Computed values

At the PET-OMAD-S (machine-learned potential) level, the (0001) surface of rhombohedral Sb [R-3m] (11.0 Å film) shows a specific surface energy of 0.28 J m⁻².
At the revPBE level, the (1 1 1) surface plane of cubic potassium hexachloromolybdate(IV) [No. 225] (16.8 Å thick film) (remark: doubtful: it includes the strain energy of another functional's geometry) shows a specific surface energy of 0.02 J m⁻².
Experimentally, Al0.5Ga1.5O3 (alloy, monoclinic beta, C2/m) has a band gap of 5.15 eV (film, XPS energy loss onset). At the GGA-PBEsol level, Ga3AlO6 [R3] shows a calculated maximum bandgap in the neighbourhood of the Fermi energy of 2.961 eV and a calculated energy separation between the highest filled and lowest empty states of 2.961 eV.
At the GGA-PBE level, CsNaAu2 [P4/mmm] shows a mean atomic volume of 30.9 Å^3/atom.